{"compound": "Ag2Li4BiSb", "space_group": "P4/nmm, no. 129", "system": "uniaxially strained by +0.5% along [100]", "method": "GGA-PBEsol", "volume [Å³ per atom]": 18}
{"compound": "chalcopyrite AgGaS2", "system": "+1% isotropic strain within the (001) plane", "experimental value": "unstrained AgGaS2 (I-42d): band gap 2.73 eV", "method": "HSE06@PBE", "calculated band gap [eV]": 2.1}
{"compound": "MnFe2Co8Ni", "space_group": "Cmm2, no. 35", "system": "-3.6% isotropic strain within the (001) plane", "method": "GGA-PBE", "lattice constant a [Å]": 3.416, "lattice constant b [Å]": 10.24, "lattice constant c [Å]": 7.430, "density [g/cm³]": 8.901, "mean distance to the nearest neighbour [Å]": 2.406, "shortest distance from Mn to its first shell of neighbours [Å]": 2.439}
{"compound": "ordered Mg0.5Zn0.5Se0.25Te0.75", "space_group": "Fmm2, no. 42", "system": "uniaxially strained by -1% along [100]", "method": "GGA-PBEsol", "volume [Å³ per atom]": 29}
{"compound": "Li2HOI", "space_group": "Pnma, no. 62", "method": "PBE+D3(BJ)", "remark": "doubtful", "hole mass (harmonic mean over directions) [m_e]": 1.589}
{"compound": "ordered PbZr0.5Ti0.5O3", "space_group": "Pmm2, no. 25", "experimental value": "PbZr0.5Ti0.5O3 (alloy): shear modulus 30 GPa (ceramic, sample possibly porous)", "method": "MACE-MPA-0 (machine-learned potential)", "shear modulus (Hill average) [GPa]": 24.03, "Young's modulus (Hill average) [GPa]": 64.03, "Poisson's ratio (Hill average)": 0.332, "longitudinal speed of sound in a polycrystal [km/s]": 3.614, "transverse speed of sound in a polycrystal [km/s]": 1.811, "elastic Debye temperature [K]": 246.8}
{"compound": "Nb3Ge", "space_group": "Pm-3m, no. 221", "method": "GGA-PBE", "density of states within about 0.2 eV of the Fermi level [states/eV per atom]": 0.928}
{"compound": "Ga2AlPAs2", "space_group": "P3m1, no. 156", "system": "+0.75% isotropic strain within the (11-20) plane", "method": "GW (G0W0@PBE)", "calculated smallest direct gap [eV]": 1.450}
{"compound": "RuIr2NbO8", "space_group": "Imm2, no. 44", "system": "shear strain of +3% between the [100] and [010] directions", "method": "GGA-PBEsol", "mean distance to the nearest neighbour [Å]": 1.971, "shortest distance from O to its first shell of neighbours [Å]": 1.940, "longest distance from O to its first shell of neighbours [Å]": 2.059}
{"compound": "AgCu5Sn2", "space_group": "Amm2, no. 38", "method": "SevenNet-l3i5 (machine-learned potential)", "energy of formation [eV per atom]": 0.0}
{"compound": "LaZn5", "space_group": "P6/mmm, no. 191", "method": "GGA-PBE", "density of states within about 0.2 eV of the Fermi level [states/eV per atom]": 0.379}
{"compound": "In3As2Sb", "space_group": "Cm, no. 8", "system": "Cm ordering, 50% unlike pairs", "method": "GGA-PBEsol", "volume [Å³ per atom]": 30}
{"compound": "PbTiTa2Se8", "space_group": "Cm", "system": "+2.4% biaxial strain in the (001) plane", "method": "GGA-PBEsol", "lattice constant a [Å]": 19.07, "lattice constant b [Å]": 5.112, "lattice constant c [Å]": 6.773, "density [g/cm³]": 6.331, "mean distance to the nearest neighbour [Å]": 2.475, "shortest distance from Se to its first shell of neighbours [Å]": 2.367}
{"compound": "cubic SrTiO3", "space_group": "Pm-3m, no. 221", "system": "uniaxially strained by -0.5% along [001]", "experimental value": "unstrained SrTiO3 (cubic perovskite, Pm-3m): smallest direct gap 3.75 eV (Γ-Γ)", "method": "GGA-PBEsol", "calculated smallest direct gap [eV]": 2.159}
{"compound": "L12 ThRh3", "experimental value": "volume 17.82 Å³/atom (diffraction)", "method": "DFT-LDA", "volume [Å³ per atom]": 16}
{"compound": "Hf2Br3Cl3", "space_group": "Cm", "system": "+1% biaxial strain in the (001) plane", "method": "PBE+D3(BJ)", "density of states within about 0.2 eV of the Fermi level [states/eV per atom]": 0.686, "energy relative to the unstrained cell [meV/atom]": 1.183, "mean in-plane stress, positive in tension [GPa]": 0.778}
{"compound": "TiNbN2", "space_group": "P4/mmm, no. 123", "method": "rev-vdW-DF2", "density of states within about 0.2 eV of the Fermi level [states/eV per atom]": 0.460, "mean Fermi velocity [10⁵ m/s]": 7.911}
{"compound": "Li2AgCl3", "space_group": "Immm", "system": "+2.4% biaxial strain in the (100) plane, other dimensions held", "method": "r²SCAN+D3(BJ)", "mean electron mass [electron masses]": 0.46}
{"compound": "MgSn3O4", "space_group": "P4mm, no. 99", "method": "DFT-LDA", "mean electron mass [electron masses]": 0.50}
{"compound": "NiSnSb2", "space_group": "R3m, no. 160", "method": "WC", "remark": "doubtful: it includes the strain energy of another functional's geometry", "energy of formation [eV per atom]": 0.1}
{"compound": "CoAl", "space_group": "R-3m", "method": "GGA-PBEsol", "density of states within about 0.2 eV of the Fermi level [states/eV per atom]": 0.886, "mean Fermi velocity [10⁵ m/s]": 3.450, "spin polarisation near the Fermi level [%]": -33.69, "largest spin moment on one atom [μB]": 0.710, "energy relative to the Cm structure [meV/atom]": 133.4}
{"compound": "AsSb", "space_group": "P4/mmm, no. 123", "experimental value": "AsSb (R-3m): volume 25.35 Å³/atom (diffraction)", "method": "PET-OMat-S (machine-learned potential)", "volume [Å³ per atom]": 26}
{"compound": "Pb3Se2Te", "space_group": "P-3m1, no. 164", "system": "-0.75% isotropic strain within the (0001) plane", "method": "r²SCAN", "volume [Å³ per atom]": 31}
{"compound": "Sr3B2V3O12", "space_group": "P-62m, no. 189", "method": "PBE+U", "volume [Å³ per atom]": 12}
{"compound": "Ti3NbCo8", "space_group": "R3m, no. 160", "method": "GGA-PBEsol", "energy of formation [eV per atom]": -0.3}
{"compound": "LaY3O6", "space_group": "R-3, no. 148", "system": "R3 ordering, 12% unlike pairs", "method": "r²SCAN", "remark": "doubtful: it includes the strain energy of another functional's geometry", "energy of formation [eV per atom]": -3.8}
{"compound": "BaAg2SnSe4", "space_group": "I222, no. 23", "system": "uniaxially strained by +1.5% along [001]", "method": "GGA-PBEsol", "energy relative to the unstrained cell [meV/atom]": 0.542, "uniaxial stress, positive in tension [GPa]": 0.430}
{"compound": "argutite (GeO2)", "system": "-3% isotropic strain within the (001) plane", "method": "GGA-PBE", "mean electron mass [electron masses]": 0.22}
{"compound": "CrMn4GeC", "space_group": "Cmc21", "method": "GGA-PBE", "lattice constant a [Å]": 10.26, "lattice constant b [Å]": 7.995, "lattice constant c [Å]": 7.638}
{"compound": "FeB-type TiSi", "space_group": "Pnma", "system": "+0.8% uniaxial strain along [001]", "method": "MACE-MPA-0 (machine-learned potential)", "volume [Å³ per atom]": 15}
{"compound": "Mg3Pb5S7Se", "space_group": "R3m, no. 160", "system": "+1.6% isotropic strain within the (0001) plane", "method": "r²SCAN", "volume [Å³ per atom]": 24}
{"compound": "MgGeO2", "space_group": "Cm, no. 8", "method": "DFT-LDA", "calculated band gap [eV]": 1.4}